formula & space group & case & observed & method & remark & volume [Å³/atom] \\
\hline
YVO4 & I4_1/amd & (100) biaxial strain, ε = +1% & unstrained YVO4 (I41/amd): volume 13.28 Å³/atom (diffraction) & DFT (r2SCAN) & - & 13.5 \\
TiGeO4 & I-4 & (001) biaxial strain, ε = -0.75% & - & MACE-MPA-0+D3(BJ) (machine-learned potential) & - & 19.3 \\
ZrNb2AlC2 & P63/mmc & - & - & DFT (PBEsol) & - & 13.8 \\
PdNi2 & P-3m1 & (0001) biaxial strain, ε = +1.5% & - & PET-OMat-S (machine-learned potential) & - & 12.7 \\
CuNi2AuIn2 & Cmmm & - & - & PET-OMat-S (machine-learned potential) & - & 17.7 \\
NbCo3 & I4/mmm & at 4.5 GPa & - & DFT (PBEsol) & - & 11.5 \\
Fe6CN2 & P-31m & external pressure of 15 GPa & - & DFT (r2SCAN) & doubtful & 9.3 \\
LaCr2AlO6 & R3 & - & - & DFT (PBEsol) & not the ground state & 10.6 \\